[PBEsol] hexagonal NbP (niobium phosphide) [#187]: density = 6.598 g/cm³, nearest-neighbor distance averaged over all atoms = 2.524 Å, cell parameter a = 3.292 Å, unit-cell parameter c = 3.321 Å, average Nb-site bond length (6 nearest neighbors) = 2.524 Å [experiment: NbP (β, I41md): density = 6.54 g/cm³ (X-ray)]
[GW (G0W0@PBE)] rock-salt magnesium selenide: theoretical minimum vertical band gap = 3.711 eV [experiment: MgSe (zincblende, F-43m): band gap = 4.0 eV]
[PBEsol on HSE06 bands+SOC] 3R-silver indium oxide (remark: doubtful): one-third of the trace of the electron mobility tensor at 300 K = 332.6 cm²/(V s), electron mobility in the ab plane at 300 K = 295.2 cm²/(V s), c-axis electron mobility μ_n (300 K) = 407.4 cm²/(V s), electron mobility at 300 K averaged over directions in the strained plane = 295.2 cm²/(V s), mobility of electrons along the normal to the strained plane at T = 300 K = 407.4 cm²/(V s), 300 K hole mobility μ_p, avg. over crystal directions = 16.97 cm²/(V s) [experiment: AgInO2 (delafossite, R-3m): electron mobility = 1.4 cm²/(V s) (film, 3.3e+20 carriers per cm³, 298 K, Hall mobility, Sn-doped, degenerate n-type), electron mobility = 1.4 cm²/(V s) (film, 3.3e+20 carriers per cm³, 298 K, Hall mobility, n-type, Sn doped)]
[PET-MAD-S 1.6+D3(BJ) (machine-learned potential)] wurtzite gallium phosphide [#186]: volume per atom = 20 Å^3/atom [experiment: GaP (F-43m): volume = 20.24 Å³/atom (diffraction)]